## Li$_2$BN$_2$ [Immm]
r2SCAN results
largest local moment: 0.20 μB
μ_0M_s: 0.00 T
E(lowest non-FM order) − E(FM): -37 meV per magnetic atom

## cobalt manganese iron oxide CoMnFeO$_4$ [Imma]
r2SCAN+U results
largest local moment: 3.68 μB
μ_0M_s: 0.31 T
E(lowest non-FM order) − E(FM): -169 meV per magnetic atom

## CuMn$_2$O$_5$(OH) [Pmn2$_1$]
r2SCAN+rVV10 results
largest local moment: 2.37 μB
μ_0M_s: 0.00 T
E(lowest non-FM order) − E(FM): -88 meV per magnetic atom

## Ni9O10 [Cmmm]
r2SCAN+U results
largest local moment: 1.69 μB
μ_0M_s: 0.00 T
unsigned degree of spin polarisation at E$_F$: 0.0 %
E(lowest non-FM order) − E(FM): -47 meV per magnetic atom

## GdWC2 [Pnma]
r2SCAN results
largest local moment: 6.92 μB
μ_0M_s: 0.00 T
unsigned degree of spin polarisation at E$_F$: 0.0 %
E(lowest non-FM order) − E(FM): -7 meV per magnetic atom

## Mn4Ni5Sb4 [P-43m]
r2SCAN results
largest local moment: 3.89 μB
μ_0M_s: 0.94 T
unsigned degree of spin polarisation at E$_F$: 6 %
E(lowest non-FM order) − E(FM): 109 meV per magnetic atom

## lithium magnesium iron fluoride LiMgFeF$_6$ [R3]
r2SCAN+U results
largest local moment: 4.08 μB
μ_0M_s: 0.00 T
E(lowest non-FM order) − E(FM): -0.6 meV per magnetic atom

## manganese titanium ruthenium oxide Mn$_2$TiRuO$_6$ [R-3]
r2SCAN+U results
remark: the magnetic order is undecided
largest local moment: 4.13 μB
μ_0M_s: 0.00 T
unsigned degree of spin polarisation at E$_F$: 0.0 %
E(lowest non-FM order) − E(FM): -1 meV per magnetic atom

## Li$_{11}$Mn$_5$SbO$_{18}$ [Fdd2]
r2SCAN+U results
remark: the magnetic order is undecided
largest local moment: 2.62 μB
μ_0M_s: 0.57 T

## manganese oxide Mn$_2$O$_3$ [C2/m]
r2SCAN+rVV10 results
largest local moment: 3.09 μB
μ_0M_s: 0.00 T
E(lowest non-FM order) − E(FM): -19.2 meV per magnetic atom
experiment: Mn2O3 (Pbca): ordered moment = 3.1 μB (for Mn, 2 K, neutron powder diffraction)

## strontium gadolinium iron oxide SrGd$_2$Fe$_2$O$_7$ [I4/mmm]
r2SCAN+U results
largest local moment: 6.85 μB
μ_0M_s: 0.00 T
E(lowest non-FM order) − E(FM): -163 meV per magnetic atom

## SrCoOS [P6$_3$mc]
r2SCAN results
largest local moment: 2.19 μB
μ_0M_s: 0.00 T
E(lowest non-FM order) − E(FM): -18 meV per magnetic atom

## Cr$_3$TeBr$_7$ [P3m1]
r2SCAN+rVV10 results
largest local moment: 2.96 μB
μ_0M_s: 0.36 T
E(lowest non-FM order) − E(FM): 1 meV per magnetic atom

## cobalt manganese fluoride CoMn$_2$F$_6$ [C2/c]
r2SCAN+U results
largest local moment: 4.23 μB
μ_0M_s: 0.00 T
E(lowest non-FM order) − E(FM): -14 meV per magnetic atom

## CaGd$_3$SbO$_4$ [Cm]
PBE results
largest local moment: 6.75 μB
μ_0M_s: 0.00 T
E(lowest non-FM order) − E(FM): -12 meV per magnetic atom

## Li$_2$FeGeO$_4$ [I2$_1$2$_1$2$_1$]
r2SCAN+U results
largest local moment: 3.33 μB
μ_0M_s: 0.00 T
E(lowest non-FM order) − E(FM): -3 meV per magnetic atom

## double perovskite NaLa$_2$RuO$_6$
r2SCAN+rVV10 results
largest local moment: 1.57 μB
μ_0M_s: 0.00 T
E(lowest non-FM order) − E(FM): -10 meV per magnetic atom
experiment: ordered moment = 1.87 μB (monoclinic double perovskite, for Ru, 4 K, neutron powder diffraction)

## potassium chromium phosphide K$_2$CrP$_2$ [Ibam]
r2SCAN results
largest local moment: 1.84 μB
μ_0M_s: 0.00 T
E(lowest non-FM order) − E(FM): -33.7 meV per magnetic atom

## ZrReMn [Imma]
PBE results
largest local moment: 1.63 μB
μ_0M_s: 0.34 T
unsigned degree of spin polarisation at E$_F$: 32 %
E(lowest non-FM order) − E(FM): 10 meV per magnetic atom

## silver fluoride AgF$_2$ [P4$_2$/mnm]
r2SCAN results
largest local moment: 0.47 μB
μ_0M_s: 0.00 T
E(lowest non-FM order) − E(FM): -34 meV per magnetic atom
experiment: AgF2 (Pbca): ordered moment = 0.7 μB (powder, for Ag, neutron diffraction)

## SrMnPt$_2$(CN)$_4$ [C2/m]
r2SCAN results
remark: the magnetic order is undecided
largest local moment: 4.23 μB
μ_0M_s: 0.00 T
unsigned degree of spin polarisation at E$_F$: 0.0 %
E(lowest non-FM order) − E(FM): -1 meV per magnetic atom

## titanium vanadium oxide TiVO$_3$ [R-3]
r2SCAN results
largest local moment: 1.86 μB
μ_0M_s: 0.00 T
E(lowest non-FM order) − E(FM): -286 meV per magnetic atom

## Mn4H7 [P-43m]
r2SCAN results
largest local moment: 2.81 μB
μ_0M_s: 2.03 T
unsigned degree of spin polarisation at E$_F$: 65 %
E(lowest non-FM order) − E(FM): 75 meV per magnetic atom

## ZnCo(SeO$_3$)$_2$ [Pnn2]
r2SCAN+U results
largest local moment: 2.62 μB
μ_0M_s: 0.00 T
E(lowest non-FM order) − E(FM): -3 meV per magnetic atom